Calculated properties

Sc2SSe2 (space group #71)
functional: PET-OMat-S (machine-learned potential)
bulk modulus: 54 GPa

Ti2NiTe4 (space group #12)
functional: PET-OMat-S (machine-learned potential)
bulk modulus: 63 GPa

CdO (space group #225)
functional: rev-vdW-DF2
bulk modulus: 136 GPa
measured: bulk modulus = 148 GPa (monteponite, isothermal)

V5Ge (space group #65)
functional: PET-OMat-S (machine-learned potential)
bulk modulus: 177 GPa

SnNiAu2 (space group #123)
functional: HSE06
bulk modulus: 137 GPa

Ni3Hf (space group #59)
functional: PBEsol
bulk modulus: 198 GPa

AlFe2Re (space group #216), on the lattice of MnFe2Al
functional: r2SCAN
bulk modulus: 213 GPa

Co6WTi (space group #225)
functional: r2SCAN
bulk modulus: 273 GPa

In2Ti5N3 (space group #166)
functional: PET-OMat-S (machine-learned potential)
bulk modulus: 145 GPa

Fe4NbV (space group #216)
functional: r2SCAN
remark: doubtful: the cells may be in different spin or electronic states, so their differences needn't come from the stated change
bulk modulus: 168 GPa

Pb2Mn (space group #140)
functional: MACE-MPA-0 (machine-learned potential)
remark: not the ground state
bulk modulus: 44 GPa

CdCs2GeO4 (space group #82)
functional: MACE-MPA-0 (machine-learned potential)
bulk modulus: 44 GPa

TaCuSi (space group P63/mmc)
functional: PBEsol
bulk modulus: 203 GPa

CoRbO2 (space group #194)
functional: r2SCAN
bulk modulus: 141 GPa

K2OsO2F4 (space group C2/m)
functional: MACE-MPA-0 (machine-learned potential)
bulk modulus: 17 GPa

VHf2C2N (space group #44)
functional: PET-MAD-S 1.6 (machine-learned potential)
bulk modulus: 246 GPa

hexagonal NbSi2
functional: PBEsol
bulk modulus: 188 GPa
measured: bulk modulus = 191.5 GPa (single crystal, resonant ultrasound spectroscopy)

ScAgSe2 (space group P3m1)
functional: PBEsol
bulk modulus: 68 GPa

LaMg2Sr (space group #225)
functional: WC
bulk modulus: 29 GPa

UPd2Ge2 (space group I4/mmm)
functional: MACE-MPA-0 (machine-learned potential)
bulk modulus: 121 GPa

MnBGe (space group #11)
functional: PET-OMat-S (machine-learned potential)
bulk modulus: 163 GPa

ZrPb5BaO8 (space group #71)
functional: MACE-MPA-0 (machine-learned potential)
bulk modulus: 82 GPa

Pt2B (space group P4/mmm)
functional: PET-OMat-S (machine-learned potential)
bulk modulus: 247 GPa

Fr2AsOF5 (space group #107)
functional: LDA
bulk modulus: 24 GPa

AgMnTiS4 (space group Imma)
functional: PBEsol
bulk modulus: 78 GPa

CrGa (space group P4/nmm)
functional: HSE06
bulk modulus: 168 GPa

Al5Mo (space group #155)
functional: PBEsol
bulk modulus: 125 GPa

BiIn2Ni2Au2Sb (space group #6)
functional: PET-OMat-S (machine-learned potential)
bulk modulus: 84 GPa

PbCl2-type CdF2
functional: PBEsol
bulk modulus: 86 GPa
measured: CdF2 (fluorite, Fm-3m): bulk modulus = 105.4 GPa (295 K, adiabatic, ultrasonic pulse)

Li2MgGeTe4 (space group I-4)
functional: PBEsol
bulk modulus: 27 GPa

InAl5As4Bi2 (space group #156)
functional: r2SCAN
bulk modulus: 59 GPa

Cu3Au-type Ir3Hf, at 2 GPa
functional: PET-OMAD-S (machine-learned potential)
bulk modulus: 282 GPa
measured: Ir3Hf (Pm-3m): bulk modulus = 279 GPa (powder, high-pressure X-ray diffraction)